[HSE06] Sr₂GaNbO₆ in I4/m, tetragonal: computed minimum direct energy gap = 4.962 eV [measured: band gap = 3.8 eV (powder, diffuse reflectance)]
[B3LYP] Al₆As₅Sb in C222, orthorhombic, under 1 GPa pressure: computed minimum direct energy gap = 2.381 eV
[HSE06] GaAl₃Sb₄ in P4̄m2, tetragonal: computed minimum direct energy gap = 1.537 eV
[rMGGAC] Cd4HgTe5 in I-4m2: computed minimum direct energy gap = 1.682 eV [measured: Cd4HgTe5 (alloy, F-43m): band gap = 1.05 eV (300 K, optical transmission)]
[B3PW91] HgMgSe₂ in Pmc2₁, orthorhombic: computed minimum direct energy gap = 1.899 eV
[HSE06] Sr₂AuO₂Br in R3̄m, rhombohedral, cell parameters taken from Sr₂AuO₂Cl: computed minimum direct energy gap = 3.648 eV
[evGW0@r²SCAN] RbScGeCl₆ in P312, trigonal, (101̄0)-plane biaxial strain: -0.75%: computed minimum direct energy gap = 6.476 eV
[DD-r²SCANH] NaAg₂ScCl₆ in R3̄, rhombohedral, uniaxial strain ∥ [11̄00]: +2%, transverse dimensions constant (remark: doubtful: differences from other cells or methods may come from unequal k-meshes, smearings or other settings): computed minimum direct energy gap = 6.180 eV
[r²SCAN+D3(BJ)] InAl₄P₅ in I4̄m2, tetragonal: computed minimum direct energy gap = 1.862 eV
[HSE06] BeCdSe₂ in P4̄m2, tetragonal: computed minimum direct energy gap = 2.513 eV
[HSEsol+SOC] Cs2Li4AsSb in Pmm2: computed minimum direct energy gap = 1.244 eV, Hill-averaged shear modulus GH = 11.49 GPa, Hill Young's modulus EH = 28.68 GPa, Hill-averaged Poisson ratio = 0.248, polycrystalline longitudinal elastic wave velocity vl = 3.088 km/s, transverse elastic wave velocity in the polycrystal = 1.789 km/s
[evGW0@r²SCAN] PdP₂ in C2/c, monoclinic, uniaxial strain ∥ [001]: -2.4%, transverse dimensions constant: computed minimum direct energy gap = 0.969 eV